According to r2SCAN, an In atom (with a share of the trapped electrons; neighbours O at 2.12, 2.29 and 2.41 Å; nearest metal Ga at 3.07 Å; 4.04 Å from the defect) at interstitial H (charge -1; as a hydroxyl; nearest metals Ga at 2.4 Å, Zn at 2.5 Å, Ga at 3.1 Å, Ga at 3.6 Å and Zn at 3.6 Å) in low-density amorphous InGaZnO4 (5.24 g/cm³) (remark: such values missed their lab check, which had only other elements; a learned potential made the glass; it may ionize in a larger cell; metals trap two of the electrons, and in HSE06 such forms are almost never as stable as charge +1; includes a lasting rearrangement of the glass) has an indium-115 quadrupolar coupling C_Q of -295 MHz and an EFG asymmetry parameter η of 0.75.
According to PBEsol, rutile TiO2 codoped with 2 La_Ti and 1 Mo_Ti per 8 f.u. (lowest arrangement found, stress-free, space group P1, the ideal rutile cell's axes a ≤ b, single domain at 0 K and fixed strain) (remark: the same calculation in r2SCAN+rVV10 missed its lab check; the rutile cell is partly reconstructed; the cell is polar, so this may be a frozen ferroelectric's response; undoped rutile TiO2 comes out much too soft) has a lowest principal static dielectric constant of 15.3, a middle principal value of the diagonalised static permittivity tensor of 22.2 and a highest principal value of the static permittivity tensor of 69.2.
At the r2SCAN + Boltzmann transport with a constant relaxation time level, full-Heusler LuNi2Sn (r2SCAN structure) (remark: this method missed its lab check on Hall coefficients for a constant mean free path) shows a low-field ordinary Hall constant at 295 K (positive if hole-like) of 3.83 ×10⁻¹⁰ m³/C.
According to ωB97M-V//ωB97X-D3(BJ), the gas-phase ion-pair formation e⁻ + Si(nBu)F3 → SiF3⁻ + nBu⁺ (rearranged) + e⁻ (remark: not checked against measurements) has a thermodynamic threshold energy at 0 K of 8.69 eV.
At the a collision-limit estimate on PBE0-D3(BJ) level, the gas-phase reaction MnCl2 → MnCl + Cl (remark: not checked against measurements) shows an upper bound on log10(k∞/s⁻¹) at 200 °C of -31.5, an upper bound on log10(k∞/s⁻¹) at 300 °C of -23.1 and an upper bound on log10(k∞/s⁻¹) at 400 °C of -17.2.
According to r2SCAN+rVV10, an m-HfO2 (100) slab in vacuum (P21/c, 6 cation layers) (with 2 H2O taken up on each face per 27 Å² cell) (remark: not checked against measurements) has an interlayer relaxation between cation layers 1 and 2 relative to the bulk (numbered from the surface, averaged over both faces) of 0.8 %, an interlayer relaxation between cation layers 2 and 3 relative to the bulk (numbered from the surface, averaged over both faces) of 0.0 % and an interlayer relaxation between cation layers 3 and 4 relative to the bulk (numbered from the surface, averaged over both faces) of 0.2 %.
According to transition-state theory on optB88-vdW//r2SCAN+rVV10, RuO4 adsorbed on a full inhibitor layer of pyridine (bound by pyridine → pyridine*; 2.5 per nm²) on bare Ru(0001) (1.57 nm² cell, gas at 10 Pa) (remark: not checked against measurements; with estimated vibrations) has a log₁₀ of the equilibrium fractional surface coverage of the undissociated molecule at 250 °C, reactions excluded of 0.0.
According to r2SCAN+rVV10, the reaction Ru(EtCp)2 → C14H17Ru* + H* (by C-H scission; Ru(EtCp)2 = bis(ethylcyclopentadienyl)ruthenium) at a full inhibitor layer of HCOOH (bound by HCOOH → CHO2* + ½ H2; 6.7 per nm²) on clean copper (111) surface (1.48 nm² cell) (remark: not checked against measurements; an unconfirmed saddle; the inhibitors move aside, over an unknown barrier) has an ETS − E(separated reactants) of 1.68 eV, a surface reaction barrier starting from the adsorbed state of 2.66 eV and a ΔETS = ETS(with inhibitor) − ETS(without inhibitor), best site on each surface of 1.72 eV.
At the r2SCAN-D4//ωB97X-D3(BJ) level, the gas-phase ion-pair formation e⁻ + TaO2H → Ta(O)H⁺ + O⁻ + e⁻ (remark: not checked against measurements; a ground state's spin is unsure) shows a thermodynamic threshold energy at 0 K of 13.65 eV.
According to r2SCAN+rVV10, wurtzite Al0.83Sc0.17N with In on 8.33% of the cation sites (stress-free, one quasi-random Al36Sc8In4N48 cell, uniform polarization reversal through the layered hexagonal structure) has a mean anion–cation relative displacement of 1.157 angstrom and an average dynamical charge per anion along the switching path of -2.99 e.
At the ωB97X-D3(BJ) level, the reactant complex of the gas-phase oxygen transfer Rh(acac) + N2O → RhO(acac) + N2 (triplet; acac: acetylacetonate) shows a bond length d_Rh–N of the additional bond between the two reacting species of 2.04 angstrom, a Mayer bond order of the additional Rh–N bond between the two reactants of 0.35, a Hirshfeld partial charge summed over the first reactant's atoms of -0.04 e and an excess of spin-up over spin-down electrons on the first reactant's atoms of 1.98.
According to scalar-relativistic ωB97M-V, an isolated pair of neutral Ba and Ta atoms (lowest electronic state found, spin-unrestricted) (remark: unlike r2SCAN's) has a Nα − Nβ at R = 1.8 Å of 1, a Nα − Nβ at R = 2 Å of 1 and a Nα − Nβ at R = 2.2 Å of 1.
At the r2SCAN+rVV10 level, pentakis(dimethylamido)tantalum adsorbed on a full inhibitor layer of (dimethylamino)trimethylsilane (bound by SiMe3(NMe2) → SiC5H14N* + ½ H2; 2.0 per nm²), less one molecule per cell, on bare W(110) (1.48 nm² cell) (remark: its electronic state is in doubt) shows a shortest distance from the molecule's H to the surface's W of 2.27 angstrom, a height of the precursor Ta atom above the topmost heavy atom of the undisturbed layer of 0.6 angstrom and a total Bader charge of the adsorbed molecule of -0.06 e.
At the LAK with a full core hole on r2SCAN geometries level, an O atom (neighbours Ga at 1.89 Å (which has 5 O), In at 2.03 Å (4 O), In at 2.17 Å (5 O); 2.61 Å from the defect) at an O vacancy (charge +2; the missing O was bonded to 4 In; nearest metals In at 2.4 Å, Ga at 2.4 Å, In at 2.6 Å, In at 2.7 Å and In at 2.7 Å) in non-crystalline In–Ga–Zn oxide with [In]:[Ga]:[Zn] = 3:1:1 (remark: such values missed their lab check; a learned potential made the glass; the structure isn't a minimum in HSE06) shows an oxygen K-edge absorption threshold shift ΔE relative to the same atom in the absence of the defect of -0.06 eV and a defect-induced shift of the same atom's O K-edge absorption centroid of -0.18 eV.
According to BEEF-vdW on rev-vdW-DF2 geometries, an ordered monolayer of the phosphonic acid C6H6F9O3P (R-PO(OH)2 → RPO3H* + H*, R = 1H,1H,2H,2H-perfluorohexyl, H* on a surface anion) on bare Cu2O(111) (2.15 molecules per nm², 2 per cell) (remark: this kind of calculation missed its lab check; such changes were mostly too negative; a non-stoichiometric surface may be more stable; a proton has passed between the heads, so the equation gives their average form; includes a rearrangement of the surface) has a ΔWF upon coating (vacuum-level offset, band bending not included) of 0.01 eV.
At the r2SCAN ΔSCF on r2SCAN+rVV10 geometries level, an Al atom (bonded to 3 C, and to O of the surface) of intact adsorbed AlMe3 on half-monolayer (2×1) phase of O in triply coordinated sites on Mo(110) (coverage 0.89 per nm²) (remark: not checked against measurements; at best metastable, as a reacted form is lower) shows a core-level Al 2p3/2 binding-energy shift (relative to Al bonded to 3 C in gaseous AlMe3, after adding the adsorbate-free surface's work function) of -1.40 eV, an initial-state part of the Al 2p3/2 shift (relative to Al bonded to 3 C in gaseous AlMe3, after adding the adsorbate-free surface's work function) of 0.81 eV and a final-state (screening) part of the Al 2p3/2 shift (relative to Al bonded to 3 C in gaseous AlMe3, after adding the adsorbate-free surface's work function) of -2.21 eV.
At the LDA level, Y-doped wurtzite Al0.75Sc0.25N with Y on 2.08% of cation sites (stress-free, one quasi-random Al35Sc12YN48 cell) shows a static relative permittivity εr normal to c at constant strain of 9.58 and a κ33 (static, fixed strain) of 12.82.
At the HSE06 level, a near-interface Si dangling bond backed by three O, SiO2 on Si(110) (4.3 Å into the amorphous SiO2 from interface 2) (remark: one site in one model; this method missed its lab check) shows a Fermi contact coupling of 29Si at the atom carrying the most spin, charge state 0 of -1178.3 MHz.
At the ωB97X-D3(BJ) level, the reactant complex of the gas-phase reaction Al(CH3)3 + Si(OH)3(Si(OH)3) → Al(Si(OH)3)(CH3)2 + Si(OH)3(CH3) (singlet; second reactant: a molecular model of an oxygen vacancy, which is an Si-Si bond; surface modeled: silica) shows an entropy change from the isolated reactants at 298 K and 1 bar of -181.1 J/(mol K), a bond length d_Al–O of the additional bond between the two reacting species of 1.99 angstrom, a Mayer bond order of the additional Al–O bond between the two reactants of 0.45 and a Hirshfeld partial charge summed over the first reactant's atoms of -0.23 e.
At the ωB97M-V//r2SCAN+rVV10 level, the reaction O-H* + O-HfI3* → (O)2HfI2* + HI (later ligand exchange; following O-H* + HfI4 → O-HfI3* + HI; the grafted Hf is bonded to one O and one OH of the surface) on OH-terminated amorphous SiO2 (4.1 OH/nm²) (1.45 nm² cell) (remark: r2SCAN+rVV10 missed its lab check on barriers; one patch of a glass that a learned potential made) shows an E_act of 0.65 eV, a reverse barrier from the adsorbed products of 0.49 eV and an overall energy barrier including desorption (largest rise from any state to a later one) of 0.65 eV.
At the PBEsol level, Sc-doped wurtzite GaN with Sc on 25% of cation sites ((0001) film at -3% biaxial strain, one quasi-random Ga36Sc12N48 cell) (remark: not checked against measurements) shows a static relative permittivity εr normal to c at constant strain of 10.50 and a κ33 (static, fixed strain) of 11.97.
At the harmonic transition-state theory on optB88-vdW//rev-vdW-DF2 level, the reaction Rh(cod)* → Rh(cyclo[CH2CH2CHCHCH2CHCHCH])* + H* on Rh(211) (cod: 1,5-cyclooctadiene) (remark: the same calculation in rev-vdW-DF2 missed its lab check on barriers) shows a log10 k_fwd (s⁻¹) at 200 °C of 6.8, a log10 k_fwd (s⁻¹) at 300 °C of 7.8, a log10 k_fwd (s⁻¹) at 400 °C of 8.4 and a log10(k_rev/s⁻¹) at 300 °C, per site at unit coverages of 6.1.
According to PBE0-D3(BJ), the gas-phase reaction Zn(C2H5)(dmap) → Zn(C2H5)(CH3) + CH3N(CH3)CH2CHO (dmap: 1-dimethylamino-2-propoxide) has a magnitude of the imaginary frequency at the transition state of 336 cm-1, a transition-state C–C bond length for the bond being broken of 2.189 angstrom, a Zn-N bond length in the transition state (breaking bond) of 2.217 angstrom and a length of the forming Zn-C bond in the transition state of 2.171 angstrom.
At the ωB97X-D3(BJ) level, gaseous SnH(vinyl) (name: hydrido(vinyl)tin) shows a zero point energy (ZPE) of 1.280 eV, a lowest harmonic vibrational frequency of 125 cm-1 and an ω_max (harmonic) of 3192 cm-1.
According to CCSD(T)//ωB97X-D3(BJ), the reaction WF3Cl2(g) → WF3Cl(g) + Cl(g) (remark: not checked against measurements; a ground state's spin is unsure) has a 0 K bond dissociation energy of 3.28 eV.
At the LAK + Boltzmann transport with a constant mean free path level, Ta5Ni4P4 (I4/m) (r2SCAN structure) (remark: the same calculation in r2SCAN missed its lab check) shows an apparent Hall density at T = 295 K based on the magnitude of the average RH of 2.48 ×10²² cm⁻³ and a Hall mobility per nm of mean free path at 295 K of 1.05 cm2/V·s.
According to rev-vdW-DF2//r2SCAN+rVV10, the reaction MoO2Cl2 → MoOCl2* + O* on clean cobalt (0001) surface (0.84 nm² cell) (remark: not checked against measurements; the product is barely a minimum) has a ΔE, separated reactants → adsorbed products of -1.59 eV.
At the r2SCAN level, a calcium–hydrogen defect pair (Ca_Al–H_i) in alpha-Al2O3 (charge +1, C1 symmetry, local vibrational mode: the 3rd highest of 3, a bend or wag of H across its bond to O) shows a kinetic energy distribution (KED) fraction for the H atom in the defect of 0.82, a modal KE fraction (O neighbour, 0.99 Å from defect H) of 0.08 and a vibration angle of the defect's H atom with respect to the c-axis of 68 deg.
At the PBEsol level, Heusler Au2ScAl (remark: the lattice has imaginary phonons at 295 K in one or more functionals) shows a length of lattice vector a of 6.5089 angstrom. In the lab, it shows a = 6.53 Å.
At the ωB97M-V//ωB97X-D3(BJ) level, gaseous WFCl2⁻ (quintet, anion of: dichlorofluorotungsten) (remark: the singlet is spin-contaminated, so the true gap may differ much; a ground state's spin is unsure) shows a quintet-to-singlet electronic energy change of 0.43 eV.
At the LAK on r2SCAN geometries level, an O atom (bonded to 2 Ga and 1 Zn at 1.84 to 1.97 Å) (the higher in coupling of 2 such) in non-crystalline In–Ga–Zn oxide with [In]:[Ga]:[Zn] = 1:3:2 (defect-free, quenched sample 3) (remark: such values missed their lab check; a learned potential made the glass) shows a ¹⁷O QCC (C_Q) of 4.25 MHz.
At the HSE06 on r2SCAN geometries level, Be substituting for In at the In core of a 90° Shockley partial in InP (F-43m) (Burgers vector 1/6⟨112⟩, line along ⟨110⟩, glide plane (111), core structure: glide set, with the double-period reconstruction, one defect per 16.7 Å of line) (remark: the same calculation in r2SCAN missed its lab check in Si; includes the potential of a charged line, which depends on the cell) shows a binding energy to the dislocation, positive if they attract, Fermi level 64% of the way up the gap, charge +1 at the core and -1 in the bulk of 0.81 eV and a defect–dislocation binding energy for q = -1, positive for attraction of -0.07 eV.